Simulation summary

LiScAuIn [No. 216] | r²SCAN | volume per atom: 18.0 Å3/atom
strontium carbide [No. 136] | BEEF-vdW | volume per atom: 21.1 Å3/atom; vs measured: SrC2 (I4/mmm): volume = 19.09 Å³/atom (diffraction)
SrCdSi [No. 119] | PBEsol | volume per atom: 25.8 Å3/atom
GeO [Pmn21] | rVV10 | volume per atom: 16.6 Å3/atom
Sn4SSeTe2 [No. 160] | r²SCAN+rVV10+SOC | volume per atom: 28.7 Å3/atom
NbVAu2 [P4/mmm] | optPBE-vdW | volume per atom: 16.8 Å3/atom
VNb2Rh3 [P4/mmm] | r²SCAN+rVV10 | volume per atom: 14.8 Å3/atom
TaNb2Ti2Mo [No. 65] | PBEsol | volume per atom: 16.8 Å3/atom
ZnLaLuSiO6 [No. 146] | PBEsol | volume per atom: 10.8 Å3/atom
ZrPtGe [No. 186] | HSE06 | volume per atom: 17.8 Å3/atom; vs measured: ZrPtGe (Pnma): volume = 16.91 Å³/atom (295 K, diffraction)
HfZrTi2S8 [No. 156] | LDA | volume per atom: 19.0 Å3/atom
Al2BAs3 [I-4m2] | LDA | volume per atom: 19.2 Å3/atom
Cu3Au-type PtCu3, ε_[110] = +1%, uniaxial | r²SCAN | volume per atom: 12.5 Å3/atom
Sr5Al [R32] | r²SCAN | volume per atom: 45.6 Å3/atom
MnFeSi4 [P4/mmm] | PBEsol | volume per atom: 12.4 Å3/atom
Hf2SiO [No. 194], ε_biax = +1% in the (0001) plane | r²SCAN+SOC | volume per atom: 14.6 Å3/atom
PdCu6Ge [P-6m2] | MACE-MPA-0 (machine-learned potential) | volume per atom: 12.9 Å3/atom
BaAg2SiSe3S [Cm] | PBEsol | volume per atom: 24.5 Å3/atom
NiAgCu3 [No. 44] | r²SCAN | volume per atom: 12.4 Å3/atom
Au3AgZn4 [R-3m] | r²SCAN+SOC | volume per atom: 15.5 Å3/atom
FePdNi4 [No. 216] | MACE-MPA-0 (machine-learned potential) | volume per atom: 12.4 Å3/atom
MoPtNi2 [No. 139] | PBEsol | volume per atom: 12.7 Å3/atom
NbRuSi [P-6m2], +2% biaxial strain in the (10-10) plane | r²SCAN | volume per atom: 15.1 Å3/atom
LaCoZnGa2 [No. 119] | HSE06 | volume per atom: 19.5 Å3/atom